First-principles data

## Li2AgSn (space group Fm-3m, no. 225)
DFT-LDA results
V/N: 16 Å³ per atom
observed: volume = 17.68 Å³/atom (diffraction)

## HfCoAl (space group Amm2, no. 38)
GGA-PBE results
ΔH_f: -0.5 eV per atom

## SnGe7Se8 (space group Cm), +0.8% biaxial strain in the (001) plane
PBE0@PBE results
computed E_g^dir: 2.226 eV

## ordered HfS1.25Te0.75 (space group Pm, no. 6)
SevenNet-0 (machine-learned potential) results
remark: doubtful: it includes the strain energy of another functional's geometry
ΔH_f: -1.3 eV per atom

## SnSSe, atomically thin sheet
DFT-LDA results
computed bandgap: 0.7 eV

## LaBiAl2O6 (space group I-42m), -0.5% uniaxial strain along [001]
LAK results
m_e*: 0.32 m0

## hexagonal-diamond Ge (space group P63/mmc), -1.6% biaxial strain in the (10-10) plane
DFT-LDA results
V/N: 22 Å³ per atom
observed: unstrained Ge (Fd-3m): volume = 22.64 Å³/atom (298 K, diffraction)

## HfFe6Ge6-type LuMn6Sn6, (0001) plane strained biaxially by -1%
GGA-PBE results
DOS within ~0.4 eV of E_F: 0.550 states/eV per atom
spin polarisation in the vicinity of the Fermi level: -14.13 %
maximum local spin moment: 2.239 Bohr magnetons
E_strain: 3.343 meV/atom
mean biaxial stress (tension positive): -2.903 GPa
observed: unstrained LuMn6Sn6 (P6/mmm): ordered moment = 2.14 μB (for Mn, 2 K, neutron diffraction)